When unstrained PbPSe3 (monoclinic, P21/c) is measured, the band gap is 1.88 eV (indirect).
Q: What does DFT (PBE) give for monoclinic PbPSe3 (P2_1/c, #14) (same cell size and shape as SnPSe3)?
A: The calculated band gap is 1.62 eV.

In the lab, SiC (F-43m) shows a band gap of 2.3 eV (3C, indirect).
Task: estimate the GW (G0W0@PBE) result for 3C-SiC (F-43m, #216).
Answer: calculated band gap 2.22 eV

Task: estimate the DFT (PBE) result for monoclinic Pt3PdSi4 (Pm, #6) (uniaxially strained by -2% along [100]).
Answer: calculated band gap 0.00 eV

Experimentally, RuSi (P213) has a band gap of 0.31 eV (activated resistivity).
Q: What does HSE06@PBE give for FeSi-type RuSi?
A: The calculated band gap is 0.37 eV.

When unstrained AlN (2H, P63mc) is measured, the band gap is 6.2 eV (300 K).
Task: estimate the GLLB-SC result for wurtzite AlN (P63mc) (+1.6% biaxial strain in the (10-10) plane, other dimensions held).
Answer: calculated band gap 6.15 eV

Measurements on unstrained AgAlO2 (β, cristobalite type) find a band gap of 2.95 eV.
Q: What does GW (G0W0@PBEsol) give for 2H delafossite AgAlO2 ((0001)-plane biaxial strain: +1%)?
A: The calculated band gap is 2.77 eV.

Q: What does hybrid DFT (HSE06) give for O3-NaCoO2 (R-3m)?
A: The calculated band gap is 4.05 eV.

Task: estimate the vdW-DF-C09 result for orthorhombic GaIn2Sb3 (Cmcm, #63).
Answer: calculated band gap 0.00 eV

Q: What does PBEsol+U give for rhombohedral Na3CuI4 (R-3m, #166) (P = 0.5 GPa)?
A: The calculated band gap is 2.83 eV.

Q: What does DFT (r2SCAN) give for orthorhombic Si2GeO6 (C222, #21) ((010)-plane biaxial strain: +1%)?
A: The calculated band gap is 5.30 eV.

Task: estimate the DFT (PBEsol) result for monoclinic HfTi5C3N3 (Cm, #8) ((100)-plane biaxial strain: +3.6%).
Answer: calculated band gap 0.00 eV

Q: What does DFT (PBEsol) give for tetragonal In2PAs (I-42d, #122) ((100)-plane biaxial strain: +1.6%)?
A: The calculated band gap is 0.00 eV.

Task: estimate the DFT (PBE) result for monoclinic Hf2ZrTi3H6 (Pm, #6) (uniaxially strained by +2.4% along [001]).
Answer: calculated band gap 0.00 eV

Experimentally, SrSnO3 (Pnma) has a band gap of 3.9 eV (powder, 295 K, UV-Vis-NIR reflectance).
Task: estimate the HSEsol result for cubic SrSnO3 (Pm-3m, #221).
Answer: calculated band gap 2.96 eV

Q: What does HSEsol give for tetragonal CO2 (I-4m2, #119)?
A: The calculated band gap is 9.79 eV.

Q: What does DFT (LDA) give for tetragonal Al2Pb (I4/mmm, #139)?
A: The calculated band gap is 0.00 eV.